crystal  space group  system  functional  remark  result  measured
Sr2ScTaO6  P4/mmm  -  LAK  -  calculated lowest direct band-gap energy E_dir 3.622 eV  -
Nb4CN3  Pmm2, no. 25  -  GGA-PBEsol  -  incompressibility 324 GPa  -
MnGeO3 ilmenite  -  -  vdW-DF2  -  highest spin magnetic moment among all atomic sites 4.392 Bohr magnetons  ordered moment 4.6 μB (for Mn, at 4.2 K, by neutron diffraction, on a powder)
HfTeCl2  R3m  -  PET-MAD-S 1.6 (machine-learned potential)  -  elastic stiffness constant C11 65.97 GPa; elastic stiffness constant C12 135.1 GPa; elastic stiffness constant C13 46.83 GPa; elastic stiffness constant C33 105.8 GPa; elastic stiffness constant C44 36.25 GPa  -
AlAs  P4_2/mnm, no. 136  uniaxial strain ∥ [110]: -3.6%  DFT-LDA  -  strain energy per atom 6.513 meV atom⁻¹; σ (uniaxial, tension positive) -2.353 GPa  -
TiPtAu2  P4/mmm  -  HSE  -  electronic DOS in a window of about ±0.2 eV centered on the Fermi energy 0.359 states/eV per atom; spin polarisation in the vicinity of the Fermi level 32.91 %; highest spin magnetic moment among all atomic sites 1.373 Bohr magnetons  -
MoFe3Si2  P4/mmm  -0.8% uniaxial strain along [001]  HISS  doubtful: the k-mesh, or the interpolation on it, may be too coarse; without LO-TO splitting  top zone-centre optical mode 496 cm^-1  -
Mn2RuC6As6  P-31m, no. 162  -  r²SCANh  -  net magnetic moment μ 0.67 μB per atom  -
ordered PbGe0.5Si3.5  Imm2, no. 44  -  r²SCAN  -  incompressibility 73 GPa  -
PtTeSe  P3m1, no. 156  -  MACE-MPA-0 (machine-learned potential)  -  highest Γ-point phonon frequency of the simulation cell 175.4 cm^-1  -
ordered LaAlSe0.5S1.5  Pm, no. 6  -  HSE  -  theoretical density 4.758 g/cm³; mean NN distance 2.587 Å; cell parameter a 5.809 Å; lattice constant b 4.021 Å; unit-cell edge length c 7.575 Å; cell angle beta (conventional cell) 90.06 degrees  -
CaLuZn  I4mm  -  GGA-PBEsol  -  (ρλ)_avg over directions 17.81 10⁻¹⁶ Ω m²; basal-plane ρλ 18.39 10⁻¹⁶ Ω m²; ρλ along the c-axis 16.77 10⁻¹⁶ Ω m²; polycrystalline Poisson's ratio ν (Hill average) 0.234; polycrystalline P-wave velocity 3.561 km s⁻¹; transverse elastic wave velocity in the polycrystal 2.099 km s⁻¹  -
SrZn2Y  Fm-3m  -  DFT-LDA  -  elastic stiffness constant C44 34.97 GPa; polycrystalline Poisson's ratio ν (Hill average) 0.262; polycrystalline P-wave velocity 4.040 km s⁻¹; transverse elastic wave velocity in the polycrystal 2.292 km s⁻¹; Debye temperature from elastic constants 265.7 K  -
C40 TaSi2  P6222  at 10 GPa  GGA-PBEsol  -  electronic DOS in a window of about ±0.2 eV centered on the Fermi energy 0.334 states/eV per atom  -
MgGa2  R32, no. 155  -  r²SCAN  -  atomic volume 18.5 Å³ per atom  MgGa2 (P63/mmc): volume 19.01 Å³/atom (diffraction)
Sr2ZnPbS4  P2/m, no. 10  -  GGA-PBEsol  -  atomic volume 23.9 Å³ per atom  -